First-principles data

We ran DFT-r2SCAN on MoP4 (C2/c) and found that its cell volume per atom is 16.3 Å3/atom.
We ran DFT-r2SCAN on YbPdSn₂ (Cmcm) and found that its cell volume per atom is 22.7 Å3/atom. In experiments on YbPdSn2 (Cmcm), the volume is 22.63 Å³/atom (diffraction).